First-principles data

| Crystal | Symmetry | System | Method | Remark | Result | experiment |
|---|---|---|---|---|---|---|
| tetragonal WIn2O6 | I-42m, No. 121 | - | LDA | - | lowest optical phonon frequency at Γ (imaginary shown as negative) 69.60 cm-1 | - |
| triclinic SnZn2Ag4SiO8 | P1, No. 1 | - | AM05 | doubtful: it includes the strain energy of another functional's geometry | ΔHf -1.1 eV atom⁻¹ | - |
| PbAg2GeO4 | I222 | at 16 GPa | HSE | doubtful | cell volume per atom 13 Å³ per atom | - |
| RbKP6 | P4/mcc | - | evGW@r2SCAN | - | calculated band gap 2.9 eV | - |
| TiTa6Nb2 | P-3m1 | - | HSE | - | average DOS within approximately ±0.2 eV of the Fermi level 1.012 states/eV per atom | - |
| Ca3Y | Cmmm | at 8 GPa | WC | - | average DOS within approximately ±0.2 eV of the Fermi level 1.313 states/eV per atom; mean carrier speed at the Fermi energy 1.794 10⁵ m/s | - |
| hexagonal Li3N | P6/mmm, No. 191 | - | GGA-PBEsol | - | optical transition energy (median) 3.493 eV; ΔE (vs. Pm-3m phase) -10.53 meV/atom | - |
| eta-Sn4Au | Ccce, No. 68 | - | HSE03 | - | cell volume per atom 25 Å³ per atom | Sn4Au (Aea2): volume = 24.84 Å³/atom (diffraction) |
| BiVCl6 | R-3 | +2% uniaxial strain along [0001] | BEEF-vdW | - | magnetization M 0.2 Bohr magnetons per atom | - |
| TlGaTe2 | I4/mcm | - | GGA-PBEsol | doubtful: the gap is so narrow that the bands may be crossed or inverted | calculated band gap 0.1 eV | band gap = 0.84 eV (thermal gap from electrical transport) |
| orthorhombic CaCl2 | Pnnm, No. 58 | - | GGA-PBEsol | - | cell volume per atom 27 Å³ per atom | volume = 28.09 Å³/atom (diffraction) |
| α-AgSbS2 | C2/c, No. 15 | (100) in-plane biaxial strain of -2.4% | GGA-PBEsol | doubtful | direction-averaged hole mass mh (harmonic mean) 0.769 m_0 | - |
| B3 TiN | - | - | r²SCAN | - | average DOS within approximately ±0.4 eV of the Fermi level 0.407 states/eV per atom; energy relative to the WC-type phase -32.47 meV/atom | - |
| Ag5Al4 | P63/mcm | - | PET-MAD-S 1.6 (machine-learned potential) | without LO-TO splitting | highest-frequency Γ mode without LO–TO splitting 301 cm-1 | - |
| tetragonal AuRbF4 | P4/mmm, No. 123 | P = 2.5 GPa | MS0 | - | average DOS within approximately ±0.2 eV of the Fermi level 0.143 states/eV per atom | - |
| ZnSnHg4S2Se4 | Cm | - | r²SCAN | - | cell volume per atom 28 Å³ per atom | - |
| Mg4ZnS5 | R-3m | - | HSE | - | strong-absorption edge at α = 10 × 10⁴ cm⁻¹ 4.779 eV; reflectance at 589 nm 16.92 %; refractive index at 589 nm 2.397; extinction coefficient at 589 nm 0.000; refractive index at 193 nm 3.473; extinction coefficient at 193 nm 1.270 | - |
| orthorhombic Al3Ti2W | Amm2, No. 38 | uniaxially strained by -1.2% along [001] | rSCAN | - | average DOS within approximately ±0.2 eV of the Fermi level 0.637 states/eV per atom | - |
| SrAg2SeTe | P3m1 | +1.5% biaxial strain in the (10-10) plane | GGA-PBEsol | - | cell volume per atom 26 Å³ per atom | - |
| orthorhombic ZnFe5 | Cmmm, No. 65 | - | GGA-PBEsol | - | average DOS within approximately ±0.2 eV of the Fermi level 0.809 states/eV per atom; spin polarisation in the vicinity of the Fermi level -4.19 %; maximum site-projected spin moment 2.320 μB | - |
| rhombohedral Ag3K3SbAs | R3m, No. 160 | P = 6 GPa | evGW0@PBEsol | - | strong-absorption edge at α = 10 × 10⁴ cm⁻¹ 1.981 eV; reflectance at 589 nm 37.77 %; refractive index at 589 nm 4.065; extinction coefficient at 589 nm 0.690; refractive index at 193 nm 1.195; extinction coefficient at 193 nm 1.443 | - |
| CsCl-type CoSi | - | uniaxially strained by +0.5% along [111] | GGA-PBEsol | - | magnetization M 0.2 Bohr magnetons per atom | - |
| GaAl2P3 | P3m1 | - | MACE-MPA-0 (machine-learned potential) | - | lowest optical phonon frequency at Γ (imaginary shown as negative) 82.68 cm-1 | - |
| orthorhombic Ru2W2NbTa3 | Pmm2, No. 25 | - | r2SCAN+rVV10 | - | ΔHf -0.3 eV atom⁻¹ | - |